Computed values

We ran GGA-PBEsol on Eu<sub>2</sub>PBr(10-10) surface (R-3m, No. 166) (t<sub>film</sub> = 6.1 Å) (remark: doubtful) and found that its average DOS within approximately ±0.2 eV of the Fermi level is 2.248 states/eV per atom.

When ZrAuIn(10-10) surface (P-62m, No. 189) (t<sub>film</sub> = 6.2 Å) is calculated with r²SCAN, the average DOS within approximately ±0.2 eV of the Fermi level is 0.951 states/eV per atom.

When a neutral Te-on-Hg antisite in HgTeSe2 (C2/m) (36-atom cell, from the pure elements) is calculated with LDA (remark: doubtful: it includes the strain energy of another functional's geometry), the energy of formation is 0.85 eV.

We ran GGA-PBEsol on AgAuCuSn(11-20) surface (P3m1, No. 156) (t<sub>film</sub> = 6.3 Å) and found that its ⟨d<sub>NN</sub>⟩ is 2.567 Å, its vertical distance between the film's topmost and bottommost nuclei is 4.318 Å and its shortest interatomic distance is 2.539 Å.

We ran TM on MgCd<sub>2</sub>STe<sub>2</sub>(0 1 0) surface (Imm2, No. 44) (t<sub>film</sub> = 13.2 Å) and found that its EA is 3.90 eV.

When Fe<sub>4</sub>CoPt<sub>3</sub> (I4/mmm, No. 139) is calculated with GGA-PBEsol, the average DOS within approximately ±0.2 eV of the Fermi level is 0.859 states/eV per atom, the spin polarization P close to the Fermi level is -43.12 %, the isotropic shear modulus μ (Hill approximation) is 99.32 GPa, the Young's modulus (Voigt–Reuss–Hill average) is 259.4 GPa, the C<sub>11</sub> is 299.0 GPa and the C<sub>12</sub> is 185.7 GPa.

When strontium incorporated on the ytterbium sublattice in anti-Th3P4-type Yb<sub>4</sub>As<sub>3</sub> (1 out of 16) is calculated with r²SCAN, the a is 8.816 Å, the doped-site bond distance d<sub>avg</sub>, averaged over the 9 nearest neighbours is 3.211 Å and the relative change in volume per atom is 1.593 %.

When P substituting for S (next to 3 Ca and 3 Sb) in Ca3Sb2S4Te2 (R-3m) (1 in 16) is calculated with MACE-MPA-0+D3(BJ) (machine-learned potential), the substitutional energy is 1.75 eV.

We ran r²SCAN+rVV10 on a two-dimensional crystal of W<sub>2</sub>O<sub>3</sub>I<sub>4</sub> (C2/m, No. 12) (2-layer) and found that its vacuum work function is 4.85 eV.

We ran r²SCAN on Mo<sub>2</sub>RhNi(1 1 0) surface (Pmmm, No. 47) (t<sub>film</sub> = 4.4 Å) and found that its ⟨d<sub>NN</sub>⟩ is 2.510 Å, its vertical distance between the film's topmost and bottommost nuclei is 2.712 Å and its shortest interatomic distance is 2.488 Å.

We ran LDA on Ta4Mo (R-3m) and found that its average DOS within approximately ±0.2 eV of the Fermi level is 1.101 states/eV per atom.

We ran r²SCAN on zinc incorporated on the nickel sublattice in Y<sub>2</sub>CoNiO<sub>6</sub> (R-3, No. 148) (1 out of 4) and found that its substitutional energy is -0.41 eV.

When Sr<sub>5</sub>O<sub>4</sub>(1 0 1) surface (I4/m, No. 87) (t<sub>film</sub> = 8.8 Å) is calculated with HISS+SOC, the theoretical electronic band gap is 0.00 eV.

We ran r²SCAN on a neutral barium-on-strontium antisite defect (12-fold site) in BaSr<sub>2</sub>Zn (P4mm, No. 99) (32-atom supercell) and found that its average outward displacement of the defect's nearest neighbors is 0.028 Å and its largest displacement magnitude among host-lattice atoms is 0.042 Å.

When γ-MnO<sub>2</sub>(0 0 1) surface (C2/m, No. 12) (t<sub>film</sub> = 10.5 Å) is calculated with r²SCAN+rVV10 (remark: not the ground state), the specific surface energy is 1.20 J/m^2.

When Mg<sub>8</sub>In<sub>3</sub>(1 0 0) surface (C2/m, No. 12) (t<sub>film</sub> = 9.6 Å) is calculated with LDA (remark: doubtful: it includes the strain energy of another functional's geometry), the specific surface energy is 0.84 J/m^2.

We ran r²SCAN on Nb14WPt (Cmmm) and found that its a is 6.540 Å, its lattice constant b is 9.395 Å and its c lattice constant is 9.164 Å.

We ran HSE on HfVGa(1 0 0) surface (P4/nmm, No. 129) (t<sub>film</sub> = 9.2 Å) (remark: doubtful: it includes the strain energy of another functional's geometry) and found that its specific surface energy is 2.38 J/m^2.

When tungsten incorporated on the zirconium sublattice in ZrTi<sub>2</sub>NiSi<sub>4</sub> (Pm, No. 6) (1 out of 4) is calculated with GGA-PBEsol (remark: doubtful: the average over energy may be far from the value at the Fermi level itself, and can even change the other way), the average DOS within approximately ±0.4 eV of the Fermi level is 0.542 states/eV per atom.

We ran optB86b-vdW on NiAs-type TiSe (P6<sub>3</sub>/mmc, No. 194) and found that its average DOS within approximately ±0.4 eV of the Fermi level is 0.717 states/eV per atom.

When a neutral Sc-on-Pd antisite (12-fold site) in ScPd5S (P4/mmm) (28-atom cell) is calculated with GGA-PBEsol, the average DOS within approximately ±0.4 eV of the Fermi level is 0.433 states/eV per atom.

We ran HSEsol on B substituting for Ge in orthorhombic MgGeN2 (Pna21) (1 in 8) (remark: doubtful: the cell isn't fully relaxed) and found that its theoretical widest DOS gap near the Fermi level E<sub>F</sub> is 2.950 eV, its theoretical electronic gap between occupied and empty levels is 1.176 eV, its net spin magnetic moment per cell is 1 μB and its largest single-site spin moment (m<sub>max</sub>) is 0.345 μB. Experimentally, MgGeN2 (Pna21) has a band gap of 4.28 eV (film, optical transmittance).

When the (001) surface of BaCdS2 (Pnma) (6.9 Å film) is calculated with GGA-PBEsol, the IP is 6.01 eV.

We ran HSE on ErH3 (P-3c1) and found that its average DOS within approximately ±0.4 eV of the Fermi level is 0.007 states/eV per atom and its largest single-site spin moment (m<sub>max</sub>) is 2.949 μB.